Calculated properties

According to rev-vdW-DF2, In2Ga2SSe3 in P3m1 (remark: doubtful: it includes the strain energy of another functional's geometry) has a ΔH_f of -0.54 eV atom⁻¹.
According to revPBE+D3(BJ), GaAl6 intermetallic in C2/m, no. 12 (remark: doubtful: it includes the strain energy of another functional's geometry) has a ΔH_f of 0.02 eV atom⁻¹.
At the GGA-PBEsol level, Pt4AuCuSn2 intermetallic in Amm2, no. 38 shows a ΔH_f of -0.26 eV atom⁻¹.
At the PET-OMAD-S (machine-learned potential) level, Ag2CuSb in Pmn21 shows a ΔH_f of 0.08 eV atom⁻¹.
According to GGA-PBE, vanadium niobium nitride (VNb2N3) in C2/m, no. 12 (remark: doubtful: it includes the strain energy of another functional's geometry) has a ΔH_f of -0.96 eV atom⁻¹.
At the PBE+D3(BJ) level, CuVPCl in Fmm2, no. 42 (remark: not the ground state) shows a ΔH_f of -0.19 eV atom⁻¹.
At the r²SCAN level, Y2PF3 in Cmmm, no. 65 shows a ΔH_f of -3.22 eV atom⁻¹.
At the MACE-MPA-0 (machine-learned potential) level, Mn5Co3Pt2 intermetallic in P4/mmm, no. 123 shows a ΔH_f of -0.19 eV atom⁻¹.
According to r²SCAN+rVV10, Hf2Si3C5 in R3m, no. 160 (remark: doubtful: it includes the strain energy of another functional's geometry) has a ΔH_f of 0.37 eV atom⁻¹.
At the LDA level, Ge2Si3C3Sn2 in P3m1, no. 156 (remark: doubtful: it includes the strain energy of another functional's geometry) shows a ΔH_f of 0.36 eV atom⁻¹.
According to PBE+D3(BJ), copper yttrium sulfide (CuYS2) in Pnma, no. 62 has a ΔH_f of -1.45 eV atom⁻¹.
At the LAK level, tantalum vanadium tungsten nitride (Ta3VW2N6) in Pmm2, no. 25 (remark: doubtful: it includes the strain energy of another functional's geometry) shows a ΔH_f of -0.88 eV atom⁻¹.
According to vdW-DF-C09, Li2SbVO6 in R-3 has a ΔH_f of -2.09 eV atom⁻¹.
According to r²SCAN, indium gallium phosphide (In5GaP6) in P31m, no. 157 has a ΔH_f of -0.39 eV atom⁻¹.
At the LDA level, chalcopyrite MgSiN2 in I-42d shows a ΔH_f of -1.50 eV atom⁻¹.
At the GGA-PBE level, M'-YTaO4 in P2/c, no. 13 shows a ΔH_f of -3.29 eV atom⁻¹. In the lab, YTaO4 (P2/c) shows a formation enthalpy of -2067 kJ/mol (M' monoclinic, powder, 298 K, oxide melt solution calorimetry with literature oxide enthalpies).
According to SCAN, scandium lutetium aluminum selenide (ScLuAl2Se6) in P2_1/c, no. 14 has a ΔH_f of -1.30 eV atom⁻¹.
According to MACE-MPA-0 (machine-learned potential), Mo6SiAs in Pm-3, no. 200 has a ΔH_f of -0.16 eV atom⁻¹.
At the WC level, HfZr intermetallic in Pm-3m, no. 221 (remark: doubtful: it includes the strain energy of another functional's geometry) shows a ΔH_f of 0.13 eV atom⁻¹.
At the GGA-PBEsol level, Ti9Nb intermetallic in P-6m2, no. 187 shows a ΔH_f of 0.03 eV atom⁻¹.
According to MACE-MPA-0 (machine-learned potential), HfGeSi2O8 in P3m1, no. 156 has a ΔH_f of -2.69 eV atom⁻¹.
At the GGA-PBEsol level, ScGaTe2H2 in Pmm2 shows a ΔH_f of -0.37 eV atom⁻¹.
At the GGA-PBE level, GeZrO3 in Amm2, no. 38 shows a ΔH_f of -2.35 eV atom⁻¹.
According to rev-vdW-DF2, WMo3S3Te5 in Pm has a ΔH_f of -0.47 eV atom⁻¹.